DFT results

At the DFT-PBEsol level, zinc sulphide (ZnS) (P63mc) (biaxially strained by +2% in the (0001) plane) shows a cell volume per atom of 20 A^3/atom. Measurements on unstrained ZnS (16-layer polytype, P63mc) find a volume of 19.78 Å³/atom (diffraction).

At the M06-2X level, Al1 As1 Cd1 Se1 (R3m) shows a calculated bandgap of 4.2 eV.

According to DFT-r2SCAN, Ba1 O10 Si2 Sr5 (Fmm2) ((001) in-plane biaxial strain of -3.6%, no out-of-plane cell relaxation) has a lowest optical-branch frequency at the BZ center (negative for an imaginary mode) of 59.60 cm-1, an ε∞ (isotropic average) of 3.376 and a long-wavelength refractive index n∞ averaged over polarisation directions of 1.837.

At the DFT-HSE06 level, Ag2 Ga1 Y3 (P4/mmm) shows a calculated bandgap of 0.0 eV.

At the r2SCAN+rVV10 level, Pb2 S3 Sn2 Te1 (Pmmm) shows a cell volume per atom of 27 A^3/atom.

At the DFT-PBEsol level, Al1 Ga2 In1 Sb4 (I-4) shows a cell volume per atom of 30 A^3/atom.

At the MACE-MPA-0 (machine-learned potential) level, ditantalum silicide (Ta2Si) (I4/mcm) shows a cell volume per atom of 16 A^3/atom.

At the SevenNet-0+D3(BJ) (machine-learned potential) level, AuInTe2 (P1) shows a cell volume per atom of 28 A^3/atom.

At the PET-OMAD-S (machine-learned potential) level, 4H-silicon carbide (biaxially strained by -0.5% in the (11-20) plane) shows an average κL at 300 K of 434.0 W/(m·K), an in-plane (⊥ c) lattice thermal conductivity at 300 K of 472.5 W/(m·K), a c-axis phonon thermal conductivity κph at T = 300 K of 356.8 W/(m·K) and an average lattice thermal conductivity of the isotopically pure crystal at 300 K of 488.6 W/(m·K). As measured, unstrained SiC (4H, P63mc) has a thermal conductivity of 5 W/(cm K), a thermal conductivity of 471 W/(m K) (single crystal, in the basal plane, 300 K, semi-insulating) and a thermal conductivity of 345 W/(m K) (single crystal, along c, 300 K, semi-insulating).

According to DFT-PBEsol, C2 Hf1 Ta1 V1 (C2) (remark: doubtful: it relaxed to a cell whose proportions differ from the given one's by over 8%) has a calculated bandgap of 0.0 eV.

At the rMS-RPBEl level, Ir1 Mg1 Ru1 Sn1 (Imm2) shows a D(E) averaged from about 0.4 eV below to about 0.4 eV above EF of 0.445 states/eV per atom.

According to TASK, SnPbYI7 (Cm) has an electron band mass of 0.45 m_e.

According to DFT-PBEsol, CaZnF5 (C2/c) (on the lattice of SrZnF5) has a D(E) averaged from about 0.4 eV below to about 0.4 eV above EF of 1.145 states/eV per atom.

At the DFT-r2SCAN level, Cd1 Cl6 Cs1 Rb1 Sn1 (R3) shows a cell volume per atom of 31 A^3/atom.

At the HISS level, Ag1 Cu1 F6 (P312) shows a lowest optical-branch frequency at the BZ center (negative for an imaginary mode) of 149.9 cm-1.

At the MACE-MPA-0 (machine-learned potential) level, Ag1 O2 Sr1 (P4/mmm) (remark: without LO-TO splitting) shows a maximum zone-center phonon frequency (no LO-TO splitting) of 498 cm-1.

At the DFT-r2SCAN level, Ge1 Sn2 (P3m1) (uniaxially strained by +3% along [0001]) shows a D(E) averaged from about 0.4 eV below to about 0.4 eV above EF of 0.130 states/eV per atom, a strain energy per atom of 7.457 meV/atom and a uniaxial stress σ (positive in tension) of 2.523 GPa.

According to DFT-HSE06, Ca1 Cu2 Ge1 Se4 (I-42m) has a calculated bandgap of 1.8 eV.

At the DFT-HSE06 level, Cl1 H1 I1 K1 (Pm) shows a Debye temperature from elastic wave velocities of 105.7 K.

According to r2SCAN+D3(BJ), HfZrTiTeS5 (P1) has a heat of formation of -1.6 eV/atom.

At the DFT-r2SCAN level, Al5 Pt1 Ru4 (P4/mmm) (in the unit cell of Co4PtAl5) shows a calculated bandgap of 0.0 eV.

At the optB88-vdW level, As1 Au2 Cs4 P1 (Amm2) shows a cell volume per atom of 37 A^3/atom.

According to PET-OMAD-S (machine-learned potential), BeCd3S2Se2 (R3m) has a Hill-averaged shear modulus GH of 18.73 GPa, an E_Hill of 50.86 GPa, an elastic stiffness constant C11 of 82.35 GPa, an elastic stiffness constant C12 of 43.76 GPa, an elastic stiffness constant C13 of 43.66 GPa and an elastic stiffness constant C33 of 115.0 GPa.

At the MS-PBEl level, Al1 K1 Se2 (I-42d) shows a harmonic mean of the directional hole effective masses of 0.968 m_e.

According to DFT-PBEsol, Pt3 V1 (Pm-3m) (remark: without LO-TO splitting) has a maximum zone-center phonon frequency (no LO-TO splitting) of 186 cm-1.

At the DFT-HSE06 level, ZnO (F-43m) (-0.8% biaxial strain in the (110) plane) shows a calculated minimum direct band gap of 2.224 eV. Experiment gives unstrained ZnO (zinc blende, F-43m) a band gap of 3.27 eV.

At the rVV10 level, Ge1 Sb1 Se3 (R3m) shows a D(E) averaged from about 0.2 eV below to about 0.2 eV above EF of 0.655 states/eV per atom, an elastic stiffness constant C11 of 63.70 GPa, an elastic stiffness constant C12 of 39.75 GPa, an elastic stiffness constant C13 of 26.52 GPa, an elastic stiffness constant C33 of 39.83 GPa and an elastic stiffness constant C44 of -2.64 GPa.

According to DFT-PBEsol, Au2 Ba1 Sn2 (P21/m) has a lowest optical-branch frequency at the BZ center (negative for an imaginary mode) of 29.31 cm-1.

According to PET-OMat-S (machine-learned potential), Ga1 In3 P3 Sb1 (R3m) (uniaxially strained by +3% along [1-100]) has a lowest optical-branch frequency at the BZ center (negative for an imaginary mode) of 37.73 cm-1.

At the DFT-r2SCAN level, Ge1 Si7 Ta2 W2 (I4mm) shows a heat of formation of -0.3 eV/atom.

According to DFT-PBEsol, Fe2Si (P-3m1) (+1.5% shear strain between [0001] and [11-20]) has a D(E) averaged from about 0.2 eV below to about 0.2 eV above EF of 0.575 states/eV per atom, a near-EF spin polarization of 53.87 %, a max. atomic spin moment ms of 2.551 μ_B, a strain energy per atom of 0.912 meV/atom and a shear stress of 1.853 GPa.

At the DFT-r2SCAN level, Cs1 In1 O4 Rb1 Y1 (P2/m) shows a lowest optical-branch frequency at the BZ center (negative for an imaginary mode) of 58.32 cm-1, an ε∞ (isotropic average) of 3.814 and a long-wavelength refractive index n∞ averaged over polarisation directions of 1.953.